FeSi-type AlPt was studied in DFT-HSE06, where its V/N equals 14.5 Å3/atom.

3C-SiC (space group F-43m) was studied in LAK, where its V/N equals 10.4 Å3/atom. When it is measured, the volume is 10.35 Å³/atom (diffraction).

Within PET-OMat-S (machine-learned potential), TlAlPAs (space group Cc) is found to have a V/N of 25.6 Å3/atom.

Within DFT-HSE06, antifluorite rubidium monoxide is found to have a V/N of 26.0 Å3/atom. In the lab, it shows a volume of 25.52 Å³/atom (diffraction).

Within DFT-r2SCAN, ZnMg3S2SeTe (space group Pm) is found to have a V/N of 25.1 Å3/atom.

Within DFT-HSE06, TaVNb2W2C6 (space group Amm2) is found to have a V/N of 10.4 Å3/atom.

Al4N2PAs (space group P-42m) was studied in DFT-PBEsol, where its V/N equals 15.2 Å3/atom.

Within PBEsol+D4, K2CaH3F (space group Immm) is found to have a V/N of 18.7 Å3/atom.